Crystal; Space group; Case; Functional; Remark; Result; experiment
orthorhombic MnFe₆Co₄Al; Pmm2, orthorhombic; (001)-oriented surface; PET-MAD, on structures that it relaxed and DFT didn't; on the second side of (001), O nearest to Al and Mn, H to Mn; "energy barrier for H₂O(ads) dissociation from a machine learning force field (MLFF), with structures optimised by the same model 0.72 eV; MLIP transition-state energy for H₂O dissociation on MLIP-relaxed structures -0.15 eV"; -
pyrochlore lead pyrotantalate; Fd-3m, cubic; -; r2SCAN+rVV10; -; "shear modulus G 93 GPa; elastic modulus 236 GPa"; -
rhombohedral Ni₆Mo₂Sb₂O₁₇; R32, rhombohedral; -; r2SCAN+U+rVV10; -; "shear modulus G 49 GPa; elastic modulus 125 GPa"; -
Sc4Bi3Sb; Pm-3m; -; r2SCAN+rVV10; -; mean atomic volume 26.4 Å3/atom; -
triclinic tin(IV) iodate; P-1, triclinic; -; r2SCAN+rVV10; -; formation energy per atom -0.58 eV/atom; -
tetragonal WPd₃; I4/mmm, tetragonal; -; r²SCAN; -; "shear modulus G 98 GPa; elastic modulus 259 GPa"; -
tetragonal LaFe₄P₂; P4₂/mnm, tetragonal; -; r²SCAN; -; "ρ 6.74 g/cm^3; decomposition energy (negative if stable) 110 meV/atom; cohesive energy of the solid 4.76 eV/atom; DOS(E_F) 0.49 per eV per atom"; -
rhombohedral CaSnSeS; R3m, rhombohedral; -; r2SCAN+rVV10; -; "shear modulus G 33 GPa; elastic modulus 82 GPa"; -
hexagonal cadmium hydroxychloride; P6₃mc, hexagonal; -; r2SCAN+rVV10; -; calculated E_g 3.09 eV; -
21R-silicon carbide; -; -; r²SCAN; -; calculated E_g 2.21 eV; band gap 2.86 eV (21R, exciton energy gap, at 4.2 or 6 K)
triclinic CuTcO₄; P-1, triclinic; -; HSE06; -; calculated direct gap E_g^dir 0.54 eV; -
beta-indium monoselenide; -; -; HSE06; -; "calculated direct gap E_g^dir 1.09 eV; calculated band gap including spin-orbit coupling 1.06 eV"; band gap 1.34 eV (single crystal, 17 K, optical absorption edge), band gap 1.28 eV
hexagonal ScWCN; P6₃mc, hexagonal; (10-10)-oriented surface; r²SCAN; -; E_surf 2.77 J/m2; -
cubic Sc₆ReN₈; Fm-3m, cubic; -; r²SCAN; -; net spin moment 0.00 μB/atom; -
hexagonal Y₅ZrN₆; P6₃/mmc, hexagonal; (0001)-oriented surface; r²SCAN; -; E_vac − E_F 3.73 eV; -
orthorhombic rubidium metasilicate; Cmce, orthorhombic; -; HSE06; -; calculated E_g 5.02 eV; -
triclinic NiAl₃V₄O₁₆; P-1, triclinic; -; r2SCANh; the magnetic order is undecided; "largest atom-resolved magnetic moment 0.91 μ_B; magnetisation μ_0M 0.00 T; E(lowest non-FM order) − E(FM) 0.0 meV per magnetic atom"; -
trigonal Mg₅O₄F₂; P-3m1, trigonal; point defect F(O); the study of a defect (r2SCAN+rVV10, against HSE06's band edges); -; ΔE_f of the defect at midgap under optimal growth conditions for its formation -0.52 eV; -
hexagonal Pt₂Nb₄N₃; P6₃/mmc, hexagonal; (0001)-oriented surface; r²SCAN; -; E_surf 1.37 J/m2; -
monoclinic V₂Si₄O₁₃; C2, monoclinic; -; r2SCAN+U; -; mean atomic volume 14.7 Å3/atom; -
Ru11TcO47Br; P1; -; HSE06; -; calculated E_g 2.90 eV; -
orthorhombic Li₅ScS₄; Pmmn, orthorhombic; -; r²SCAN; -; mean atomic volume 19.2 Å3/atom; -
Mo4GaC3; P63/mmc; (0001) surface; r²SCAN; -; E_vac − E_F 4.76 eV; -
rhombohedral Ga₄Te₃S; R3m, rhombohedral; -; optB86b-vdW; -; mean atomic volume 28.5 Å3/atom; -